Computed values

Formula	Space group	System	Functional	Remark	Result	experimental value
Al4Ga2Se5S	-	freestanding sheet	PBE0@PBE	-	E_vac − E_VBM 6.81 eV	-
ZrO2	P42/nmc	(100) surface, 7.2 Å film	r2SCAN	doubtful: the cells may differ in a second way, such as a distortion that only some of them made, so their differences needn't come from the stated change	calculated band gap 4.01 eV	bulk ZrO2 (tetragonal, P42/nmc): band gap = 5.8 eV
tetragonal AlNO4	I-4, #82	-	PBE+D3	-	mean atomic volume 11.0 A^3/atom	-
Ga5PAs4	Cm	neutral As vacancy (site 1 of 4), 30-atom cell	r2SCAN	doubtful	net spin magnetization integrated over the cell 0.333 μB; largest single-site spin moment (m_max) 0.034 μB	-
orthorhombic manganese iron cobalt boride (MnFe3Co4B4)	Amm2, #38	-	PBE	doubtful: it includes the strain energy of another functional's geometry	energy of mixing ΔE_mix (reference states: FeCoB and MnCoB, both in space group Fmmm) 1.965 meV atom⁻¹	-
monoclinic H4MgZnO4	C2/m, #12	-	PBE+D4	-	energy of mixing ΔE_mix (reference states: H2ZnO2 and H2MgO2, both in space group P-3m1) -9.848 meV atom⁻¹	-
orthorhombic TiTaRu2 intermetallic	Pmma, #51	(100) surface, t_film = 8.9 Å	MACE-MPA-0 (machine-learned potential)	-	surface energy σ 2.00 J m-2	-
rhombohedral sodium indium sulfide (NaInS2)	R-3m, #166	point defect As(S), 1/14 substitution	MACE-MPA-0 (machine-learned potential)	-	energy of substitution 1.68 eV	-
YNi	-	(001) film, about 11 Å thick, with Cr for the outermost Ni	PW91	-	net magnetic moment μ 0.53 μB per atom	-
monoclinic yttrium scandium nitride (YScN2)	Cm, #8	point defect Y(Sc)^0 (site 1 of 3), pure-element reservoirs, 36-atom supercell	RPBE	doubtful: it includes the strain energy of another functional's geometry	formation enthalpy 0.75 eV	-
orthorhombic Au2SO4	Fddd, #70	freestanding sheet, 4 monolayers	r2SCAN+D3(BJ)	-	E_vac − E_VBM 5.75 eV	-
HInO2	Pmn21	neutral H vacancy, 32-atom cell	HSE06+D3(BJ)	-	calculated energy gap between occupied and unoccupied states 2.139 eV; net spin magnetization integrated over the cell 1 μB; largest single-site spin moment (m_max) 0.620 μB	-
Ni	-	-	PBEsol	-	N(E) within ~0.4 eV of EF 1.522 states/eV per atom; degree of spin polarisation around EF -66.33 %; largest single-site spin moment (m_max) 0.636 μB; ρ0λ averaged over transport directions 3.909 10⁻¹⁶ Ω m²	ordered moment = 0.6 μB (fcc, for Ni, 0 K, neutron diffraction); Ni (Fm-3m): product of resistivity and mean free path = 18.3 10⁻¹⁶ Ω m² (film, 295 K, by Fuchs' model, Fuchs-Sondheimer fit of resistivity against thickness)
Cd2ZnTe3	P3m1	(11-20) surface, 4.6 Å film	HSE06@PBE	-	CBM depth below vacuum 3.17 eV	-
rhombohedral KO3Br	R3m, #160	-	WC	doubtful: it includes the strain energy of another functional's geometry	formation enthalpy -0.63 eV/atom	formation enthalpy = -360.2 kJ/mol (298 K)
cotunnite-type SrH2	-	point defect Ca(Sr), 1/8 substitution	HSE06@PBE	-	calculated largest Eg near the Fermi energy 4.172 eV; calculated energy gap between occupied and unoccupied states 4.172 eV	-
GaB5As6	Cm	neutral As vacancy (site 4 of 6), 36-atom cell	r2SCAN	-	net spin magnetization integrated over the cell 1 μB; largest single-site spin moment (m_max) 0.300 μB	-
(010) orthorhombic In2GaAs2Sb surface	Imm2, #44	t_film = 19.6 Å	PBE	-	surface energy σ 0.47 J m-2	-
(100) monoclinic In3PAs2 surface	C2, #5	t_film = 12.6 Å	SCAN	doubtful: it includes the strain energy of another functional's geometry	surface energy σ 0.63 J m-2	-
(111) bcc Fe surface	Im-3m, #229	t_film = 4.8 Å	PBEsol	-	surface energy σ 3.19 J m-2	Fe (Im-3m): mean surface energy = 2.1 J/m² (generally measured just below the melting point)
monoclinic GaAl3B2N6	Cm, #8	point defect V(N)^0 (site 6 of 6), periodic cell with 36 atoms	PBEsol	-	net spin magnetization integrated over the cell 0.999 μB; largest single-site spin moment (m_max) 0.188 μB	-
hexagonal ordered Ta0.5Nb0.5N	P-6, #174	point defect C(N), 1/18 substitution	PBE	doubtful: it includes the strain energy of another functional's geometry	energy of substitution 1.44 eV	-
CaCdF4	R-3m	neutral Cd interstitial, 24-atom cell, from the pure elements	PBEsol	-	formation enthalpy 3.22 eV	-
cubic vanadium nickel phosphide (VNiP)	F-43m, #216	(110) surface, t_film = 3.8 Å	PBEsol	doubtful	net magnetic moment μ 0.66 μB per atom	-
rhombohedral lithium aluminum sulfide (LiAlS2)	R3m, #160	(11-20) surface, t_film = 7.6 Å	PBE+D4	-	CBM depth below vacuum 3.49 eV	-
GaAl2	Immm	(001) surface, 17.4 Å film	rev-vdW-DF2	-	N(E) within ~0.2 eV of EF 0.465 states/eV per atom	-
(110) zinc-blende SnC surface	-	5.4 Å thick hydrogen-passivated film	PBE	-	centre-to-centre vertical distance between the film's highest and lowest atoms other than hydrogen 3.572 Å; minimum pair distance r_min (H atoms omitted) 2.178 Å	-
(11-20) trigonal InAlPAs surface	P3m1, #156	t_film = 8.2 Å	r2SCAN+D3(BJ)	doubtful: it includes the strain energy of another functional's geometry	surface energy σ 0.82 J m-2	-
MoWN2	P-6m2	(11-20) surface, 7.1 Å film	rev-vdW-DF2	doubtful: it includes the strain energy of another functional's geometry	surface energy σ 2.35 J m-2	-
tetragonal CoAg intermetallic	P4/nmm, #129	(110) surface, t_film = 3.9 Å	PBE	-	N(E) within ~0.2 eV of EF 0.888 states/eV per atom; degree of spin polarisation around EF -73.08 %; largest single-site spin moment (m_max) 1.883 μB	-
tetragonal ruthenium cobalt silicide (Ru2Co3Si5)	P4/mmm, #123	point defect V(Si)^0 (site 1 of 3), periodic cell with 40 atoms	PBEsol	-	N(E) within ~0.4 eV of EF 0.521 states/eV per atom; degree of spin polarisation around EF -1.14 %; net spin magnetization integrated over the cell 0.478 μB; largest single-site spin moment (m_max) 0.084 μB	-
NaMgF3	Pnma	(001) surface, 10.7 Å film	LDA	doubtful: it includes the strain energy of another functional's geometry	surface energy σ 0.94 J m-2	-